Computed values

| formula | symmetry | theory | remark | result | observed |
|---|---|---|---|---|---|
| LaLu(BO3)2 | P21/m | GGA-PBE | - | theoretical direct gap Eg^dir 3.66 eV | - |
| LiTl2YCl6 | Fm-3m | HSE | - | theoretical direct gap Eg^dir 5.32 eV; mass per unit volume 4.31 g/cm^3; formation energy with respect to competing phases 9 meV atom⁻¹ | LiTl2YCl6 (phase not stated): density 4.58 g/cm³ (single crystal, 1% Ce-doped) |
| SnSe | Cmc2_1, no. 36 | HSE | - | theoretical direct gap Eg^dir 0.75 eV | SnSe (orthorhombic layered Pmcn, Pnma): smallest direct gap 1.05 eV (300 K, polarised white-light reflection/transmission) |
| Ba2ZrS6 | P42/nmc | HSE | - | theoretical direct gap Eg^dir 2.34 eV | - |
| P-AuBr | - | r²SCAN | - | theoretical direct gap Eg^dir 1.92 eV | - |
| KRu(SO4)2 | R-3, no. 148 | r²SCAN | - | theoretical direct gap Eg^dir 1.03 eV | - |
| La2SeS2 | Pnma, no. 62 | HSE | - | theoretical direct gap Eg^dir 1.49 eV | - |
| Sr3Tb2Si3O12 | Ia-3d, no. 230 | HSE | 4f levels left out | theoretical direct gap Eg^dir 5.05 eV | - |
| TiNF | I4_1md, no. 109 | HSE | - | theoretical direct gap Eg^dir 3.41 eV; mass per unit volume 3.62 g/cm^3 | - |
| BaSr2Bi2 | P-3m1 | HSE | - | theoretical direct gap Eg^dir 1.34 eV | - |
| Os3Sb2As4 | P21 | HSE | - | theoretical direct gap Eg^dir 1.43 eV | - |
| monoclinic AgO | - | r2SCANh | - | theoretical direct gap Eg^dir 1.07 eV; mass per unit volume 7.60 g/cm^3 | density 7.4 g/cm³ (pycnometer) |